{"formula": "SrPdTeO₆", "sg": "P312, No. 149", "xc": "Boltzmann equation in the hybrid HSE06", "coherence fraction κ_C/κ_L at 300 K (HSE06, BTE) [%]": 1.38, "ratio of maximum to minimum directional lattice thermal conductivity at 300 K from the Boltzmann transport equation with HSE06": 2.99, "lowest principal lattice thermal conductivity κ_lat at T = 300 K with the HSE06 hybrid functional [W m⁻¹ K⁻¹]": 4.84, "average phonon broadening relative to mode frequency at 300 K from the BTE with the HSE06 hybrid functional [%]": 0.69, "average κ_L at 300 K (HSE06, BTE) [W m⁻¹ K⁻¹]": 11.25}
{"formula": "orthorhombic perovskite YScO₃", "lab value": "YScO3 (cubic sesquioxide, Ia-3): thermal conductivity 4.1 W/(m K) (single crystal, undoped)", "xc": "Boltzmann equation in the hybrid HSE06", "coherence fraction κ_C/κ_L at 300 K (HSE06, BTE) [%]": 18.55, "lattice thermal conductivity anisotropy κ_max/κ_min at 300 K (HSE06)": 1.17, "lowest principal lattice thermal conductivity κ_lat at T = 300 K with the HSE06 hybrid functional [W m⁻¹ K⁻¹]": 3.04, "mean relative phonon linewidth at 300 K (HSE06) [%]": 3.8, "average κ_L at 300 K (HSE06, BTE) [W m⁻¹ K⁻¹]": 3.26}
{"formula": "zinc blende GeSi", "sg": "F-43m, No. 216", "xc": "Boltzmann equation in the hybrid HSE06", "coherence fraction κ_C/κ_L at 300 K (HSE06, BTE) [%]": 0.23, "ratio of maximum to minimum directional lattice thermal conductivity at 300 K from the Boltzmann transport equation with HSE06": 1.00, "lowest principal lattice thermal conductivity (LTC) at 300 K from an HSE06 phonon BTE calculation [W m⁻¹ K⁻¹]": 136.17, "average phonon broadening relative to mode frequency at 300 K from the BTE with the HSE06 hybrid functional [%]": 0.15, "average lattice thermal conductivity at 300 K (HSE06) [W m⁻¹ K⁻¹]": 136.17}
{"formula": "Sc2O3", "sg": "R-3c", "lab value": "Sc2O3 (cubic, Ia-3): thermal conductivity 18 W/(m K)", "xc": "Boltzmann equation in the hybrid HSE06", "coherence fraction κ_C/κ_L at 300 K (HSE06, BTE) [%]": 3.17, "ratio of maximum to minimum directional lattice thermal conductivity at 300 K from the Boltzmann transport equation with HSE06": 1.01, "lowest principal lattice thermal conductivity (LTC) at 300 K from an HSE06 phonon BTE calculation [W m⁻¹ K⁻¹]": 15.49, "mean relative phonon linewidth at 300 K (HSE06) [%]": 1.4, "average lattice thermal conductivity at 300 K (HSE06) [W m⁻¹ K⁻¹]": 15.55}
{"formula": "BaCu₂S₂", "sg": "I4₁/amd, No. 141", "lab value": "BaCu2S2 (I4/mmm): thermal conductivity 0.86 W/(m K) (polycrystal, 295 K, laser flash)", "xc": "Boltzmann equation in the hybrid HSE06", "coherence fraction κ_C/κ_L at 300 K (HSE06, BTE) [%]": 9.61, "ratio of maximum to minimum directional lattice thermal conductivity at 300 K from the Boltzmann transport equation with HSE06": 1.47, "lowest principal lattice thermal conductivity κ_lat at T = 300 K with the HSE06 hybrid functional [W m⁻¹ K⁻¹]": 1.44, "average phonon broadening relative to mode frequency at 300 K from the BTE with the HSE06 hybrid functional [%]": 2.81, "average κ_L at 300 K (HSE06, BTE) [W m⁻¹ K⁻¹]": 1.89}
{"formula": "ZnTiNb2O8", "sg": "P2", "xc": "Boltzmann equation in the hybrid HSE06", "coherence fraction κ_C/κ_L at 300 K (HSE06, BTE) [%]": 23.15, "ratio of maximum to minimum directional lattice thermal conductivity at 300 K from the Boltzmann transport equation with HSE06": 2.42, "lowest principal lattice thermal conductivity (LTC) at 300 K from an HSE06 phonon BTE calculation [W m⁻¹ K⁻¹]": 1.82, "average phonon broadening relative to mode frequency at 300 K from the BTE with the HSE06 hybrid functional [%]": 4.33, "average κ_L at 300 K (HSE06, BTE) [W m⁻¹ K⁻¹]": 3.13, "directionally averaged HSE06 κ_L at 300 K with 20 nm grains [W m⁻¹ K⁻¹]": 2.16}
{"formula": "Bi2Sn3Te6", "sg": "R-3m", "xc": "Boltzmann equation in the hybrid HSE06+D3", "remark": "relaxed again to a volume 9% smaller than its try's", "coherence fraction κ_C/κ_L at 300 K (HSE06, BTE) [%]": 16.09, "average phonon broadening relative to mode frequency at 300 K from the BTE with the HSE06 hybrid functional [%]": 2.20}
{"formula": "YAlN₂", "sg": "Pmc2₁, No. 26", "xc": "Boltzmann equation in the hybrid HSE06", "coherence fraction κ_C/κ_L at 300 K (HSE06, BTE) [%]": 0.62, "ratio of maximum to minimum directional lattice thermal conductivity at 300 K from the Boltzmann transport equation with HSE06": 2.54, "lowest principal lattice thermal conductivity (LTC) at 300 K from an HSE06 phonon BTE calculation [W m⁻¹ K⁻¹]": 12.16, "average phonon broadening relative to mode frequency at 300 K from the BTE with the HSE06 hybrid functional [%]": 1.00, "average lattice thermal conductivity at 300 K (HSE06) [W m⁻¹ K⁻¹]": 21.7}
{"formula": "γ-LiBO₂", "xc": "Boltzmann equation in the hybrid HSE06", "coherence fraction κ_C/κ_L at 300 K (HSE06, BTE) [%]": 1.35, "ratio of maximum to minimum directional lattice thermal conductivity at 300 K from the Boltzmann transport equation with HSE06": 1.07, "lowest principal lattice thermal conductivity (LTC) at 300 K from an HSE06 phonon BTE calculation [W m⁻¹ K⁻¹]": 35.86, "average phonon broadening relative to mode frequency at 300 K from the BTE with the HSE06 hybrid functional [%]": 0.75, "average lattice thermal conductivity at 300 K (HSE06) [W m⁻¹ K⁻¹]": 36.67}
{"formula": "Na₃MoN₃", "sg": "Cc, No. 9", "xc": "Boltzmann equation in the hybrid HSE06", "coherence fraction κ_C/κ_L at 300 K (HSE06, BTE) [%]": 33.97, "ratio of maximum to minimum directional lattice thermal conductivity at 300 K from the Boltzmann transport equation with HSE06": 1.63, "lowest principal lattice thermal conductivity (LTC) at 300 K from an HSE06 phonon BTE calculation [W m⁻¹ K⁻¹]": 1.18, "average phonon broadening relative to mode frequency at 300 K from the BTE with the HSE06 hybrid functional [%]": 4.78, "average lattice thermal conductivity at 300 K (HSE06) [W m⁻¹ K⁻¹]": 1.55}
{"formula": "X2-Lu₂SiO₅", "lab value": "thermal conductivity 4.9 W/(m K) (monoclinic, single crystal, 303 K, undoped)", "xc": "Boltzmann equation in the hybrid HSE06", "coherence fraction κ_C/κ_L at 300 K (HSE06, BTE) [%]": 10.84, "ratio of maximum to minimum directional lattice thermal conductivity at 300 K from the Boltzmann transport equation with HSE06": 1.31, "lowest principal lattice thermal conductivity (LTC) at 300 K from an HSE06 phonon BTE calculation [W m⁻¹ K⁻¹]": 2.88, "average phonon broadening relative to mode frequency at 300 K from the BTE with the HSE06 hybrid functional [%]": 1.86, "average lattice thermal conductivity at 300 K (HSE06) [W m⁻¹ K⁻¹]": 3.46}
{"formula": "Y₂O₂(O₂)", "sg": "C2/m, No. 12", "xc": "Boltzmann equation in the hybrid HSE06", "coherence fraction κ_C/κ_L at 300 K (HSE06, BTE) [%]": 1.16, "ratio of maximum to minimum directional lattice thermal conductivity at 300 K from the Boltzmann transport equation with HSE06": 1.18, "lowest principal lattice thermal conductivity (LTC) at 300 K from an HSE06 phonon BTE calculation [W m⁻¹ K⁻¹]": 15.11, "mean relative phonon linewidth at 300 K (HSE06) [%]": 1.2, "average κ_L at 300 K (HSE06, BTE) [W m⁻¹ K⁻¹]": 16.93}